Calculated properties

crystal, space group, system, method, volume [Å³/atom], experiment
Ga2Al3NP4, Cm, "biaxial ε∥ = -1.5%, (100) plane", GFN1-xTB (tight binding), 19.3, -
InS, Fm-3m, -, PBE+D3(BJ), 22.2, InS (Pnnm): volume 23.29 Å³/atom (diffraction)
FeNiSi2, Pmn21, "biaxial ε∥ = -3%, (001) plane", PET-OMat-S (machine-learned potential), 11.5, -
NbCrCN, P3m1, -, DFT-PBEsol, 9.5, -